Task: estimate the PBEsol result for CaGa$_2$ in #191.
Answer: cell volume per atom 21 A^3/atom

Q: What does rSCAN give for MoCo$_2$CuAl$_4$ in #166?
A: The cell volume per atom is 13 A^3/atom.

Task: estimate the SevenNet-l3i5 (machine-learned potential) result for VSn in #191.
Answer: cell volume per atom 20 A^3/atom

In the lab, GdScO3 (Pnma) shows a volume of 12.47 Å³/atom (diffraction).
Task: estimate the r²SCAN result for gadolinium scandium oxide in #194.
Answer: cell volume per atom 14 A^3/atom

Task: estimate the LDA result for LaSH in #187 (at 6 GPa).
Answer: cell volume per atom 16 A^3/atom

Task: estimate the PET-MAD-S 1.6 (machine-learned potential) result for anti-Ruddlesden–Popper Ca$_4$Bi$_2$O (+0.5% uniaxial strain along [100]).
Answer: cell volume per atom 26 A^3/atom

Experimentally, RhFe (Pm-3m) has a volume of 13.41 Å³/atom (diffraction).
Task: estimate the r²SCAN result for RhFe in #141.
Answer: cell volume per atom 13 A^3/atom

Task: estimate the r²SCAN result for LiYbSe$_2$ in #166.
Answer: cell volume per atom 22 A^3/atom

Task: estimate the PBEsol result for Co$_3$Zn$_2$B$_2$ in #65 (spins ferromagnetic).
Answer: cell volume per atom 10 A^3/atom

Q: What does MACE-MPA-0 (machine-learned potential) give for Cu2HgPbSe2Te2 in C2?
A: The cell volume per atom is 29 A^3/atom.

Q: What does HSE06+D3(BJ) give for Hf$_2$N$_2$BrI in #25?
A: The cell volume per atom is 21 A^3/atom.

Q: What does PET-OMat-S (machine-learned potential) give for Hf$_4$C$_2$AsS in #187 (+1% uniaxial strain along [0001])?
A: The cell volume per atom is 15 A^3/atom.

In experiments on PbO (P4/nmm), the volume is 19.88 Å³/atom (300 K, diffraction).
Task: estimate the r²SCAN+rVV10 result for lead monoxide in #62.
Answer: cell volume per atom 19 A^3/atom

Q: What does r²SCAN give for SrBaZr$_2$O$_6$ in #123?
A: The cell volume per atom is 15 A^3/atom.

Task: estimate the PBEsol result for TiVGe$_4$ in #22 (+1.6% biaxial strain in the (001) plane).
Answer: cell volume per atom 15 A^3/atom

Q: What does vdW-DF2 give for CdSr$_2$RhO$_5$ in #71?
A: The cell volume per atom is 16 A^3/atom.

Task: estimate the r²SCAN result for In2TeS in Ima2.
Answer: cell volume per atom 30 A^3/atom

Task: estimate the TM result for MgInSnSb in #99.
Answer: cell volume per atom 24 A^3/atom

Q: What does MACE-MPA-0 (machine-learned potential) give for Th4N2Bi2SO in C222?
A: The cell volume per atom is 23 A^3/atom.

Task: estimate the EAM (force field) result for Zr$_2$PdAu$_3$Al$_2$ in #156.
Answer: cell volume per atom 20 A^3/atom

Q: What does r²SCAN give for Pt$_7$Co$_4$ in #2?
A: The cell volume per atom is 14 A^3/atom.

Task: estimate the PET-OMAD-S (machine-learned potential) result for NbMo$_5$N$_3$ in #156.
Answer: cell volume per atom 12 A^3/atom

Experiment gives Sb2S3 (Pnma) a volume of 24.22 Å³/atom (128 K, diffraction).
Q: What does r²SCAN+D3(BJ) give for stibnite Sb2S3 in Pnma?
A: The cell volume per atom is 24 A^3/atom.

Q: What does PBEsol give for YBiO2Se in Cmcm (+1.2% biaxial strain in the (100) plane)?
A: The cell volume per atom is 18 A^3/atom.

As measured, unstrained C (Fd-3m) has a volume of 5.67 Å³/atom (323 K, diffraction).
Q: What does SCC-DFTB (tight binding) give for C in C2/m (-1% uniaxial strain along [100])?
A: The cell volume per atom is 6 A^3/atom.

Task: estimate the r²SCAN result for AuPbAs in #198.
Answer: cell volume per atom 24 A^3/atom

Q: What does PET-OMat-S (machine-learned potential) give for HfPtCuIn in #216?
A: The cell volume per atom is 17 A^3/atom.

Experiment gives KScS2 (R-3m) a volume of 22.76 Å³/atom (292 K, diffraction).
Task: estimate the LDA result for KScS$_2$ in #194.
Answer: cell volume per atom 21 A^3/atom

Task: estimate the r²SCAN result for Ba$_3$FeSn$_2$O$_9$ in #164 (+1.6% uniaxial strain along [11-20]).
Answer: cell volume per atom 14 A^3/atom

Task: estimate the MACE-MPA-0 (machine-learned potential) result for ordered HgS0.25Se0.25Te0.5 in I-4, #82.
Answer: cell volume per atom 33 A^3/atom

Experiment gives PtMn (P4/mmm) a volume of 14.66 Å³/atom (diffraction).
Q: What does HSE06 give for CuAu-I-type PtMn?
A: The cell volume per atom is 15 A^3/atom.

Task: estimate the r²SCAN-L result for Ba$_2$TiTaO$_6$ in #225 (at 3 GPa).
Answer: cell volume per atom 13 A^3/atom